## Fe₂NF₃ in P2₁/c, no. 14
r2SCAN+U results
highest magnetic moment on any atom: 3.65 Bohr magnetons
magnetization: 0.00 T
E(lowest non-FM order) − E(FM): -322 meV per magnetic atom

## YFeGeSi in Cmcm, no. 63
DFT-r2SCAN results
bulk modulus B_0: 108 GPa

## Y₂ZrGeSe₆ in P2₁/c, no. 14
HSE06+D3 results
net magnetic moment μ: 0.0 μB per atom

## CsCl-type VMn, nonmagnetic calculation
DFT-r2SCAN results
average volume per atom: 12 Å³ per atom
experimental value: VMn (Pm-3m): volume 12.19 Å³/atom (diffraction)